GaAl5Sb6 (gallium aluminum antimonide) [Pm], neutral point defect Ga_Al (site 3 of 5), 24-atom supercell, referenced to the pure elements; PBE+D3 (remark: doubtful: it includes the strain energy of another functional's geometry); E_f 0.0 eV
TiS (titanium sulfide) [P-6m2], (11-20)-oriented surface, 4.9-Å-thick slab; r2SCAN+rVV10; density of states within about 0.2 eV of the Fermi energy 0.916 states/eV per atom
C2SiTi [R3m], neutral point defect Va_Ti, supercell of 28 atoms; GGA-PBE; maximum site-projected spin moment 0.352 μB
RuIr [R-3m], (11-20) surface, 6.8 Å film; PW91; surface energy σ 3.1 J m-2
ZrMoN2 [P-6], Pb substituting for Zr (3-fold site), 11.1% Pb; GGA-PBEsol; density of states within about 0.4 eV of the Fermi energy 0.282 states/eV per atom
Cs2Rb2Au7Sn2 [R3m]; GGA-PBEsol; computed band-gap energy 0.0 eV
Ba2SrO3 (barium strontium oxide) [P-3m1], point defect La_Ba, dopant: La, 12.5%; GGA-PBE (remark: doubtful); total spin moment per cell 0.332 μB; maximum site-projected spin moment 0.033 μB
ordered Sn0.5Si0.5O2 [Pmn2_1]; GGA-PBE; formation energy -2.0 eV per atom
SSeW [P-3m1], two-dimensional (2D) nanosheet, 1-layer; HSE06@PBE; computed band-gap energy 2.4 eV; vs observed: SSeW (P3m1): optical gap 1.89 eV (film, 1 layer, 4 K, reflectance contrast and photoluminescence)
NbWSe4 [Pmn21], sheet, 2 layers; PBE+D3(BJ); density of states within about 0.2 eV of the Fermi energy 0.390 states/eV per atom
ScNbC2 (scandium niobium carbide) [R-3m], (10-10)-oriented surface, 3.7-Å-thick slab; GGA-PBEsol; CBM depth below vacuum 3.4 eV
PS3Sn [R-3], two-dimensional (2D) nanosheet, 2-layer stack; rev-vdW-DF2; CBM depth below vacuum 4.3 eV